When MgGeO3 (C2/c) is measured, the volume is 10.88 Å³/atom (293 K, diffraction).
Task: estimate the rigid-ion Morse (force field) result for post-perovskite MgGeO3 [Cmcm, orthorhombic].
Answer: mean atomic volume 9.4 A^3/atom

Task: estimate the PBEsol result for Al1 Nb1 O4 [Fd-3m, cubic].
Answer: mean atomic volume 12.2 A^3/atom

Task: estimate the MACE-MPA-0 (machine-learned potential) result for Pd2CuNiIn4Bi2 [P3m1] (1 + 1 superlattice).
Answer: formation enthalpy -0.16 eV/atom

Task: estimate the PBEsol result for Ag1 Ca2 Mg1 [P21/m, monoclinic].
Answer: formation enthalpy -0.18 eV/atom